Zr$_{5}$Ge$_{3}$ in P6$_{3}$/mcm was studied in PET-MAD-S 1.6 (machine-learned potential), where its volume equals 19.9 Å³/atom.
Within MACE-MPA-0 (machine-learned potential), B$_{5}$N$_{4}$P in I$\bar{4}$m2 (remark: doubtful: it relaxed to a cell whose proportions differ from the given one's by over 8%; without LO-TO splitting) is found to have a highest zone-center phonon frequency of 1039 cm-1.
CuUSb in P6$_{3}$/mmc was studied in DFT (PBEsol), where its calculated band gap equals 0.00 eV.
Within DFT (PBEsol), InAgPd2Sc4 in #166 ((11-20) biaxial strain, ε = -1%) is found to have a volume of 18.8 Å³/atom.
Within r2SCAN meta-GGA, NiPd2In3 in P3m1 is found to have a formation energy of -0.11 eV/atom.
Within r2SCAN meta-GGA, WMoO$_{6}$ in P4mm (-3% isotropic strain within the (001) plane) (remark: doubtful: two programs disagree under PBEsol) is found to have a lattice constant c of 4.208 Å, a shortest distance from Mo to its first shell of neighbours of 1.697 Å and a strain normal to the (001) plane of 4.858 %.
Within PET-OMat-S (machine-learned potential), Cr$_{3}$V$_{5}$ in P4/mmm is found to have a volume of 12.6 Å³/atom.
Fe$_{5}$Ta$_{4}$Ti in P4/mmm was studied in r2SCAN meta-GGA, where its net magnetic moment equals 0.39 μB/atom.
Within HSEsol, RbGaTe2 in Ama2 is found to have a calculated smallest direct gap of 2.077 eV and a hole mass (harmonic mean over directions) of 0.759 m_e.
In the lab, C6H10Cl4N4Pt (P-1) at ambient pressure shows a volume of 12.77 Å³/atom (293 K, diffraction). Within HSE06+D3, C$_{6}$H$_{10}$Cl$_{4}$N$_{4}$Pt in P$\bar{1}$ (at 0.5 GPa) is found to have a volume of 12.3 Å³/atom.
Within DFT (PBEsol), Sn$_{2}$TiIn$_{3}$O$_{6}$ in C2/c is found to have a net magnetic moment of 0.05 μB/atom.
Within SevenNet-0+D3(BJ) (machine-learned potential), NbAlBa$_{2}$O$_{6}$ in Fm$\bar{3}$m is found to have a lowest optical phonon at the zone centre (negative if imaginary) of 127.5 cm⁻¹.